CoPdO2 delafossite was studied in GGA-PBEsol, where its bulk modulus equals 233 GPa. Measurements on it find a bulk modulus of 224 GPa (3-layer polytype, powder, high-pressure XRD to 10 GPa).
Within RPBE, cubic perovskite RbCoF3 (remark: in its own antiferromagnetic order) is found to have a net magnetic moment of 0.00 μB per atom.